With PBE, we obtain for H4FeO2Cl2 (C2/m) a lattice constant b of 8.474 Å and a lattice constant c of 3.574 Å. When it is measured, b = 8.548, c = 3.637 Å (X-ray diffraction, on the paper's own axes).